Calculations on B11 TiAu in No. 129 (-1.6% uniaxial strain along [001]) with CHGNet 0.3.0 (machine-learned potential) (remark: doubtful: it relaxed to a cell whose proportions differ from the given one's by over 8%) yield a mean atomic volume of 17.3 Å3/atom. When unstrained TiAu (Pm-3m) is measured, the volume is 17.23 Å³/atom (diffraction). Calculations on cubic NaSrGeNbO6 in No. 216 with DFT-PBEsol yield a mean atomic volume of 11.5 Å3/atom. With DFT-r2SCAN, we obtain for tetragonal SrSc2HfO6 in No. 123 a mean atomic volume of 12.6 Å3/atom. Calculations on orthorhombic Mn2SeTe in No. 59 with SevenNet-l3i5 (machine-learned potential) (remark: not the ground state; without LO-TO splitting) yield a highest-frequency Γ mode without LO–TO splitting of 181 cm^-1. Calculations on 4H-SiC in No. 186 (+1.2% shear strain between [1-100] and [0001]) with DD-r2SCANH yield a computed smallest direct gap of 4.680 eV. As measured, unstrained SiC (3C, F-43m) has a smallest direct gap of 6.0 eV (298 K). With DFT-r2SCAN, we obtain for tetragonal Y2Co3RuGe4 in No. 115 a heat of formation of -0.60 eV per atom. With DFT-HSE06, we obtain for AuSnBi in P3m1 an electronic density of states near the Fermi level (within about 0.2 eV) of 0.395 states/eV per atom and a mean carrier speed at the Fermi energy of 12.59 10⁵ m/s. Calculations on tetragonal Zr2RuGe2 in No. 127 (+1% uniaxial strain along [110], other dimensions held) with MACE-MPA-0 (machine-learned potential) (remark: doubtful: it relaxed to a cell whose proportions differ from the given one's by over 8%) yield a strain energy of 1.394 meV per atom and a σ (uniaxial, tension positive) of 2.514 GPa. Calculations on orthorhombic Rb2PbTe2 in No. 72 (+0.75% biaxial strain in the (001) plane) with ωB97X yield a computed band gap of 5.40 eV. Calculations on Li2CaPbCl6 in R3 (-3% uniaxial strain along [0001]) with DFT-HSE06 yield a computed band gap of 5.14 eV. Calculations on triclinic Hf3PtSe8 in No. 1 (-3% biaxial strain in the (001) plane) with HSE06+D3 yield a computed band gap of 0.80 eV. Calculations on Mg6Pd2AlGa in Pmm2 (+1% uniaxial strain along [010], other dimensions held) with DFT-HSE06 (remark: doubtful) yield a strain energy of 0.525 meV per atom. With HSE06+D3(BJ), we obtain for trigonal NbSnS2Se2 in No. 164 (+1% biaxial strain in the (0001) plane) an electronic density of states near the Fermi level (within about 0.2 eV) of 0.291 states/eV per atom. With PBEsol+SOC, we obtain for tetragonal Bi2RuFeO6 in No. 123 an electronic density of states near the Fermi level (within about 0.2 eV) of 0.521 states/eV per atom, a largest local magnetic moment (spin contribution) of 3.396 μ_B and a maximum magnitude of the site-projected orbital moment of 0.068 μ_B. With PBEsol+DMFT, we obtain for FeBiO4 in I41/a (at 6 GPa) a largest persistent d-electron local moment in the paramagnet of 3.231 μ_B and a largest instantaneous d-shell magnetic moment of 3.481 μ_B. Calculations on L12 Pt3Ag with DFT-r2SCAN yield a mean carrier speed at the Fermi energy of 4.352 10⁵ m/s.